Computed values

GeI8In2 (C2/m) was studied in HSE, where its calculated smallest valence-to-conduction band separation at the same k-point equals 2.52 eV, its calculated E_g^SOC equals 2.22 eV and its calculated SOC-corrected minimum direct gap equals 2.30 eV.

Within HSE, calcium thiogallate (Fddd) is found to have a calculated smallest valence-to-conduction band separation at the same k-point of 3.97 eV and a calculated E_g^SOC of 3.94 eV. Experimentally, CaGa2S4 (Fddd) has a band gap of 4.2 eV (orthorhombic).

K2NpO6Y (Fm-3m) was studied in HSE, where its calculated smallest valence-to-conduction band separation at the same k-point equals 3.10 eV, its calculated E_g^SOC equals 2.75 eV and its calculated SOC-corrected minimum direct gap equals 2.78 eV.

C12H16N2O5 (P-1) was studied in r2SCAN+rVV10, where its calculated smallest valence-to-conduction band separation at the same k-point equals 3.56 eV.

Within HSE, ZrV4S8 (P63/mmc) is found to have a calculated smallest valence-to-conduction band separation at the same k-point of 1.08 eV.

AgCaSTe2Y (Cmcm) was studied in HSE, where its calculated smallest valence-to-conduction band separation at the same k-point equals 1.83 eV, its calculated E_g^SOC equals 1.28 eV and its calculated SOC-corrected minimum direct gap equals 1.62 eV.

Br5Cl2Pb2Rb3 (I4/mmm) was studied in HSE, where its calculated smallest valence-to-conduction band separation at the same k-point equals 2.64 eV, its calculated E_g^SOC equals 1.64 eV and its calculated SOC-corrected minimum direct gap equals 1.64 eV.

GaO6SbSr2 (P2_1/c) was studied in HSE, where its calculated smallest valence-to-conduction band separation at the same k-point equals 3.25 eV, its calculated E_g^SOC equals 3.25 eV and its calculated SOC-corrected minimum direct gap equals 3.25 eV. In experiments on GaO6SbSr2 (I4/m), the band gap is 3.52 eV (powder, 295 K, diffuse reflectance).

Cl4MnSr (I4_1/amd) was studied in HSE, where its calculated smallest valence-to-conduction band separation at the same k-point equals 5.72 eV.

Within HSE, GaInLi2O4 (P2/m) is found to have a calculated smallest valence-to-conduction band separation at the same k-point of 4.55 eV and a calculated E_g^SOC of 4.55 eV.

CrSe3 (P2_1/m) was studied in HSE, where its calculated smallest valence-to-conduction band separation at the same k-point equals 0.59 eV.

Within HSE, dittmarite-type KNiPO4·H2O is found to have a calculated smallest valence-to-conduction band separation at the same k-point of 5.55 eV.

InGeTaO6 (P-31c) was studied in r²SCAN, where its calculated smallest valence-to-conduction band separation at the same k-point equals 3.73 eV and its calculated E_g^SOC equals 3.69 eV.

CdIn4P4Se (R3m) was studied in GW (G0W0 from r2SCAN), where its calculated smallest valence-to-conduction band separation at the same k-point equals 1.30 eV, its quasi-particle pole strength at the valence band top equals 0.76, its Z factor at the conduction band edge equals 0.78, its calculated E_g^SOC equals 1.26 eV and its calculated SOC-corrected minimum direct gap equals 1.26 eV.

Cl6KMnPb (C2/c) was studied in HSE, where its calculated smallest valence-to-conduction band separation at the same k-point equals 1.68 eV and its calculated E_g^SOC equals 1.67 eV.

Within HSE, O6Pd2Sr3 (C2/c) is found to have a calculated smallest valence-to-conduction band separation at the same k-point of 3.20 eV and a calculated E_g^SOC of 3.19 eV.